DFT results

Crystal	Space group	System	expt.	Theory	Remark	Result
V₄N	Pm3̄m, No. 221	-	-	MS-PBEl	-	volume 12.0 Å3/atom
Pt₅Mg₂Sb	Pbam, No. 55	-	-	BEEF-vdW	-	density of states within about 0.4 eV of the Fermi energy 0.366 states/eV per atom
Ga₄Pd₇CoSc₂Mg₂	Imma, No. 74	far configuration	-	PBEsol	doubtful	pair interaction energy (negative = attractive) 0.114 eV
MnFe2Ge	F-43m	(110) surface, 4.0 Å film	-	PBEsol	-	E_surf 2.06 J/m²
Pt₂YCa	Fm3̄m, No. 225	-	-	r²SCAN	-	density of states within about 0.2 eV of the Fermi energy 0.416 states/eV per atom; average v_F 8.491 10⁵ m/s
VCu₃S₄	I4̄2m, No. 121	Mo dopant on a vanadium site (Mo_V), site fraction 1/4	-	BLYP	doubtful: the moment doesn't fit the electron count, so bands are partly filled on this k-mesh	M_tot per cell 0.704 μB; largest local magnetic moment (spin contribution) 0.217 μB
AlRh₃Ca₂Si₄	P4̄m2, No. 115	neutral Ca vacancy (V_Ca), vs. pure elements, 30 atoms/cell	-	HSE06	doubtful: it includes the strain energy of another functional's geometry	defect formation enthalpy ΔH_f 3.60 eV
Bi2Te3-type In2Te3	R-3m	Ga substituting for In, 1 in 14	-	BEEF-vdW	doubtful: it includes the strain energy of another functional's geometry	substitution energy 0.24 eV
Heusler AlRu₂Nb	-	Ti dopant on an Al site (Ti_Al), site fraction 1/8	-	PBEsol	-	substitution energy 0.55 eV
Al₃Pd₁₂Nb	P4/mmm, No. 123	-	-	LAK	doubtful: it includes the strain energy of another functional's geometry	ΔH_f -0.45 eV/atom
SnTiS₃Se	Imm2, No. 44	-	-	PBEsol	-	computed electronic band gap 0.00 eV
V₃N₂(0001)	R3̄c, No. 167	9.4 Å slab	-	r²SCAN	-	average nearest-neighbor distance ⟨d_NN⟩ 1.912 Å; distance between the top and bottom atomic planes of the slab 8.827 Å; closest atom–atom distance 1.845 Å
Sn₂BaGe₂	I4/mmm, No. 139	neutral Ba vacancy (V_Ba), vs. pure elements, 25 atoms/cell	-	r²SCAN	-	defect formation enthalpy ΔH_f 2.84 eV
Ni₄Co	R3̄m, No. 166	-	-	SevenNet-0 (machine-learned potential)	-	bulk elastic modulus 201 GPa
Mn2ZnC	R-3m	(11-20) surface, 8.4 Å film	-	HISS	-	computed electronic band gap 0.00 eV
rock-salt gallium nitride	Fm3̄m, No. 225	Ca dopant on a Ga site (Ca_Ga), site fraction 1/16	-	r²SCAN	doubtful	M_tot per cell 0.437 μB; largest local magnetic moment (spin contribution) 0.034 μB
ZnIr₂Cr	P4/mmm, No. 123	neutral Zn on the Cr site (Zn_Cr), vs. pure elements, 32 atoms/cell	-	GAM	doubtful: it includes the strain energy of another functional's geometry	defect formation enthalpy ΔH_f 0.76 eV
ZnAuMgBa(112̄0)	R3m, No. 160	4.7 Å slab	-	HSE12s+SOC	-	computed electronic band gap 0.00 eV
Pd₄Ca₂Ge₃Si	C222, No. 21	La dopant on a Ca site (La_Ca), site fraction 1/6	-	HSE06	-	substitution energy -1.18 eV
Pd₅O₈	F4̄3m, No. 216	-	-	PBEsol	-	ν_VRH 0.393; speed of sound (longitudinal, polycrystalline) 5.021 km/s; shear sound speed (polycrystalline) 2.105 km/s; θ_D^el 304.5 K
InCo₈	I4/mmm, No. 139	-	-	PBEsol	-	density of states within about 0.2 eV of the Fermi energy 0.998 states/eV per atom; near-E_F spin polarization -59.12 %; modulus of rigidity (Hill average) 89.67 GPa; Young's modulus E in the Hill approximation 234.4 GPa; single-crystal elastic constant C11 316.8 GPa; single-crystal elastic constant C12 128.3 GPa
Fe₃Sr₂O₃S₂	Pbam, No. 55	-	ordered moment = 3.75 μB (for Fe, 2 K, neutron powder diffraction)	LDA	-	density of states within about 0.4 eV of the Fermi energy 0.619 states/eV per atom; near-E_F spin polarization -54.96 %; largest local magnetic moment (spin contribution) 3.255 μB
AlTi₅Rh₂Cu₄	I4mm, No. 107	-	-	MACE-MPA-0 (machine-learned potential)	-	volume 14.5 Å3/atom
Sc6As2PSb3	C2/m	-	-	optB88-vdW	doubtful: it includes the strain energy of another functional's geometry	ΔH_f -1.23 eV/atom
In4BiSb3	I4mm	-	-	PBEsol	-	density of states within about 0.4 eV of the Fermi energy 0.338 states/eV per atom; ΔE_mix vs. P4/nmm InBi and P4/nmm InSb 2.013 meV per atom
MgScPdNi	F-43m	neutral Ni vacancy, 32-atom cell, from the pure elements	-	r²SCAN	-	defect formation enthalpy ΔH_f 0.64 eV
MoTaSi	Pnma, No. 62	-	-	LDA	-	density of states within about 0.4 eV of the Fermi energy 0.670 states/eV per atom
AlMg₅Ca₆(100)	Immm, No. 71	8.2 Å slab	-	PBEsol+D3(BJ)	-	density of states within about 0.2 eV of the Fermi energy 0.868 states/eV per atom
MgIn8	I4/mmm	(001) surface, 7.3 Å film	-	HSE06	-	ionisation energy 4.14 eV
CoAgAl	I4mm	(110) surface, 8.2 Å film	-	r2SCAN+rVV10	-	density of states within about 0.2 eV of the Fermi energy 0.637 states/eV per atom
NbVO5	Pmn21	-	-	HSE06	-	unit cell dimension a 3.693 Å; lattice constant b 4.071 Å; length of lattice vector c 12.21 Å
GeSiC(110)	I4₁md, No. 109	7.1 Å slab	-	rev-vdW-DF2	-	ionisation energy 5.26 eV